First-principles data

Calculations on a neutral Fe_Al center in FeAlF₆ [R-3, rhombohedral] (calculated in a cell of 32 atoms) with mBEEF yield a calculated widest gap near the Fermi level of 1.837 eV and a calculated gap between filled and empty levels of 1.837 eV.

Experiment gives LaTaN2O (C2/m) a band gap of 1.99 eV (powder, diffuse reflectance). Calculations on LaTaN2O [Pmc21] with vdW-DF2 yield a calculated widest gap near the Fermi level of 1.284 eV and a calculated gap between filled and empty levels of 1.284 eV.

In experiments on undoped YVO4 (I41/amd), the band gap is 3.5 eV (host of activated phosphor). With HSE06, we obtain for an Ag_Y center in scheelite-type yttrium orthovanadate (1/4 substitution) a calculated widest gap near the Fermi level of 2.559 eV, a calculated gap between filled and empty levels of 1.557 eV, a net spin moment of the cell of 2 μB and a largest spin moment on one atom of 0.722 μB.

With LDA, we obtain for MgZn₆O₇ [R3m, rhombohedral] a calculated widest gap near the Fermi level of 0.848 eV and a calculated gap between filled and empty levels of 0.848 eV.

Calculations on AgMnInTe₃ [P1, triclinic] with M06-SX yield a calculated widest gap near the Fermi level of 1.421 eV, a calculated gap between filled and empty levels of 1.421 eV and a largest spin moment on one atom of 4.520 μB.

When CuSbS2 (Pnma) is measured, the band gap is 1.4 eV (powder, diffuse reflectance). Calculations on CuSbS2 [P-1] with r2SCAN yield a calculated widest gap near the Fermi level of 1.256 eV and a calculated gap between filled and empty levels of 1.256 eV.

Calculations on KNbO3 [Amm2] with SCAN0 yield a calculated widest gap near the Fermi level of 4.488 eV and a calculated gap between filled and empty levels of 4.488 eV.

In the lab, undoped In2Ge2O7 (C2/m) shows a band gap of 4.43 eV. Calculations on a Na_Ge center in indium germanate [Fd-3m, cubic] (1/8 substitution) with HSE06 yield a calculated widest gap near the Fermi level of 1.441 eV, a calculated gap between filled and empty levels of 0.411 eV, a net spin moment of the cell of 3 μB and a largest spin moment on one atom of 0.452 μB.

When CuCNS (P63mc) is measured, the band gap is 3.6 eV. With LDA, we obtain for 2H β-CuCNS a calculated widest gap near the Fermi level of 2.003 eV and a calculated gap between filled and empty levels of 2.003 eV.

In experiments on Ag1.5Cu1.5PS4 (alloy, Pmn21), the band gap is 2.37 eV (diffuse reflectance). With vdW-DF2, we obtain for Ag₃Cu₃P₂S₈ [P1, triclinic] a calculated widest gap near the Fermi level of 1.073 eV and a calculated gap between filled and empty levels of 1.073 eV.

With r2SCANh, we obtain for Li substituting for V in tetragonal zircon BiVO4 [I41/amd] (25% Li) a calculated widest gap near the Fermi level of 1.801 eV and a calculated gap between filled and empty levels of 1.801 eV.

Calculations on a Te_S center (site 2 of 5) in KB₃S₅ [P1, triclinic] (1/20 substitution) with HSE06 yield a calculated widest gap near the Fermi level of 2.963 eV and a calculated gap between filled and empty levels of 2.963 eV.

With HSE06, we obtain for a neutral V_As center (site 1 of 3) in GaAl₅P₃As₃ [Pmm2, orthorhombic] (calculated in a cell of 24 atoms) a calculated widest gap near the Fermi level of 1.052 eV and a calculated gap between filled and empty levels of 0.000 eV.

With HSE06, we obtain for As substituting for Ge (site 4 of 6) in Ge3Si [P21/m] (1 in 24) a calculated widest gap near the Fermi level of 0.395 eV and a calculated gap between filled and empty levels of 0.000 eV.

Calculations on a S_Sb center in Al₆P₅Sb [C2, monoclinic] (1/4 substitution) with optB88-vdW yield a calculated widest gap near the Fermi level of 1.167 eV and a calculated gap between filled and empty levels of 0.000 eV.

Calculations on a P_O center (site 1 of 14) in lanthanum disilicate [P1, triclinic] (1/28 substitution) with DD-r2SCANH (remark: doubtful) yield a calculated widest gap near the Fermi level of 3.377 eV.

In the lab, undoped TaNO (P21/c) shows a band gap of 2.4 eV (powder, metal-loaded photocatalyst). With CAM-B3LYP, we obtain for an As_N center in β-TaNO [P2₁/c, monoclinic] (1/16 substitution) (remark: doubtful: the cell isn't fully relaxed) a calculated widest gap near the Fermi level of 4.904 eV and a calculated gap between filled and empty levels of 4.904 eV.

With r2SCAN+rVV10, we obtain for a P_S center (site 6 of 7) in W₃MoS₇Se [Pm, monoclinic] (1/28 substitution) a calculated widest gap near the Fermi level of 0.690 eV and a calculated gap between filled and empty levels of 0.000 eV.

Calculations on a neutral V vacancy in SbVO4 [I41md] (24-atom cell) with HSE06 (remark: doubtful) yield a calculated widest gap near the Fermi level of 2.179 eV.

In the lab, Pb2CoTeO6 (P21/c) shows an ordered moment of 2.43 μB (for Co, at 5 K, by neutron diffraction, on a powder). With HSE06, we obtain for Pb2CoTeO6 [C2/m] a calculated widest gap near the Fermi level of 3.331 eV, a calculated gap between filled and empty levels of 3.331 eV and a largest spin moment on one atom of 2.712 μB.

With LDA, we obtain for a Cd_Li center in LiAlPb₂O₆ [R3, rhombohedral] (1/4 substitution) a calculated widest gap near the Fermi level of 0.597 eV and a calculated gap between filled and empty levels of 0.000 eV.

With HSE06, we obtain for a neutral V_Sn center (13-fold site) in Nb₂Ru₃Sn₂ [R3m, rhombohedral] (calculated in a cell of 28 atoms) a calculated widest gap near the Fermi level of 0.319 eV and a calculated gap between filled and empty levels of 0.091 eV.

With LDA, we obtain for Ag₂Cd₄Tl₂S₇Cl [P1, triclinic] (dopant pair: middle) (remark: doubtful) a calculated widest gap near the Fermi level of 0.414 eV.

Calculations on a neutral Se-on-Sn antisite (next to 6 Se) in Hf2Sn2S3Se5 [P3m1] (36-atom cell) with HSE06+D3(BJ) yield a calculated widest gap near the Fermi level of 1.141 eV and a calculated gap between filled and empty levels of 1.141 eV.